{"compound": "HgPdRhSr", "space_group": "R3m", "method": "DFT (r2SCAN)", "bulk modulus B [GPa]": 95}
{"compound": "ClF (chlorine monofluoride)", "space_group": "Cm", "method": "hybrid DFT (HSE06)", "calculated smallest direct gap [eV]": 3.66}
{"compound": "TlCu2IBr2", "space_group": "Cmcm", "method": "DFT (r2SCAN)", "density [g/cm3]": 5.94, "signed distance to the hull of all other phases (positive above) [meV atom⁻¹]": 12, "cohesion energy [eV per atom]": 2.80}
{"compound": "libethenite (dicopper hydroxide phosphate)", "method": "DFT (r2SCAN)", "calculated smallest direct gap [eV]": 1.16, "measured": "band gap 3.2 eV (powder)"}
{"compound": "O7Ti2Zr2", "space_group": "P-1", "method": "DFT (r2SCAN)", "density [g/cm3]": 5.07, "signed distance to the hull of all other phases (positive above) [meV atom⁻¹]": 95, "cohesion energy [eV per atom]": 7.08}
{"compound": "AsCZr2", "space_group": "P63/mmc", "method": "DFT (r2SCAN)", "density [g/cm3]": 6.78, "signed distance to the hull of all other phases (positive above) [meV atom⁻¹]": 29, "cohesion energy [eV per atom]": 6.60, "DOS(EF) [per eV per atom]": 0.52}
{"compound": "KZnAs", "space_group": "P63/mmc", "method": "hybrid DFT (HSE06)", "calculated smallest direct gap [eV]": 1.16}
{"compound": "Mn2CuGa", "space_group": "P4/nmm", "system": "compare: mixture", "method": "RPBE", "V0 (RPBE) [Å^3/atom]": 13.33, "E_form (GGA-RPBE) [eV per atom]": -0.086, "largest atomic magnetic moment calculated with the RPBE functional [μ_B]": 3.30}
{"compound": "CaLiN", "space_group": "Pnma", "method": "r2SCAN+rVV10", "density [g/cm3]": 2.79, "cohesion energy [eV per atom]": 3.64}
{"compound": "LaPdSb", "space_group": "P63/mmc", "system": "spin-restricted", "method": "DFT (r2SCAN)", "atomic volume [Å^3/atom]": 25.6}
{"compound": "half-Heusler HfIrSb", "space_group": "F-43m", "method": "DFT (r2SCAN)", "bulk modulus B [GPa]": 169}
{"compound": "CuBr", "space_group": "P4/nmm", "method": "DFT (r2SCAN)", "density [g/cm3]": 5.23, "signed distance to the hull of all other phases (positive above) [meV atom⁻¹]": 51, "cohesion energy [eV per atom]": 2.94, "measured": "CuBr (F-43m): density 5 g/cm³, cohesive energy 2.9 eV per atom"}
{"compound": "As2PdRb2", "space_group": "Cmcm", "method": "HSEsol", "formation energy per atom [eV per atom]": -0.61}
{"compound": "AgHTm", "space_group": "P4/mmm", "method": "DFT (r2SCAN)", "density [g/cm3]": 10.08, "DOS(EF) [per eV per atom]": 0.38}
{"compound": "Cd2Ce2Ga6Sb9", "space_group": "P-3m1", "method": "DFT-PBE", "atomic volume [Å^3/atom]": 30.9}
{"compound": "O6ReV", "space_group": "Pc", "method": "r2SCAN+rVV10", "atomic volume [Å^3/atom]": 12.2}
{"compound": "BiTaO4 (bismuth orthotantalate)", "space_group": "I41/a", "method": "HSE06+D3", "atomic volume [Å^3/atom]": 13.0, "measured": "BiTaO4 (Pnna): volume 13.72 Å³/atom (diffraction)"}
{"compound": "AgPb2SbTe4", "space_group": "P4/mmm", "method": "DFT (r2SCAN)", "magnetic moment per atom [μ_B/atom]": 0.00}
{"compound": "Cs2O12Pt3Te2", "space_group": "P-1", "method": "DFT (r2SCAN)", "magnetic moment per atom [μ_B/atom]": 0.00}
{"compound": "Co2Fe3Si3W4", "space_group": "Amm2", "method": "DFT (r2SCAN)", "atomic volume [Å^3/atom]": 12.2}
{"compound": "Cl6NiV", "space_group": "R3", "method": "r2SCAN+U", "atomic volume [Å^3/atom]": 23.9}
{"compound": "BiF5 (bismuth(V) fluoride)", "space_group": "I4/m", "method": "r2SCAN+rVV10", "calculated band gap [eV]": 2.74}
{"compound": "Cd2V2O7", "space_group": "C2/m", "method": "r2SCAN+U", "atomic volume [Å^3/atom]": 14.1, "measured": "Cd2V2O7 (P-1): volume 12.79 Å³/atom (296 K, diffraction)"}
{"compound": "Ni2SnZr6", "space_group": "Immm", "method": "DFT (r2SCAN)", "maximum local moment m_max [μ_B]": 0.14, "magnetic polarization J [T]": 0.09, "modulus of the electron spin polarization P(EF) [%]": 11, "energy of the lowest non-ferromagnetic order relative to the ferromagnetic state [meV per magnetic atom]": 1}